r²SCAN gives MgGaAlS3Se [P1] a cell volume per atom of 22.9 Å^3/atom.
r²SCAN gives NaNbS2 [No. 187] a cell volume per atom of 18.0 Å^3/atom. Experiment gives NaNbS2 (P63/mmc) a volume of 17.81 Å³/atom (diffraction).
LDA gives CuF2 [Cmce] (remark: not the ground state; doubtful) a cell volume per atom of 10.7 Å^3/atom. Experimentally, CuF2 (P21/c) has a volume of 11.57 Å³/atom (diffraction).
PBEsol predicts that SrHfP2O8 [No. 147] has a cell volume per atom of 13.8 Å^3/atom.
PET-MAD-S 1.6 (machine-learned potential) gives Ag2ZnSiSe2Te2 [No. 5] (-1% uniaxial strain parallel to [100]) a cell volume per atom of 26.8 Å^3/atom.
SCAN+rVV10 predicts that MgLaPt2Al2 [No. 164] has a cell volume per atom of 19.3 Å^3/atom.
MS2 gives Y4P3Bi [No. 221] (at p = 2 GPa) a cell volume per atom of 24.2 Å^3/atom.
HSE06 predicts that Pd2Sn3 [P63/mmc] (-1.5% biaxial strain in the (10-10) plane) has a cell volume per atom of 21.1 Å^3/atom.
PBEsol predicts that Cs2RbAgF6 [Fm-3m] has a cell volume per atom of 20.4 Å^3/atom.
PBEsol predicts that Lu2Mn2O3Se2 [No. 139] (remark: not the ground state) has a cell volume per atom of 14.9 Å^3/atom.
MACE-MPA-0 (machine-learned potential) predicts that MnCoFe2 [No. 123] (+1.5% uniaxial strain parallel to [001]) has a cell volume per atom of 11.5 Å^3/atom.
PBEsol gives AsGa3N4 [No. 25] a cell volume per atom of 12.3 Å^3/atom.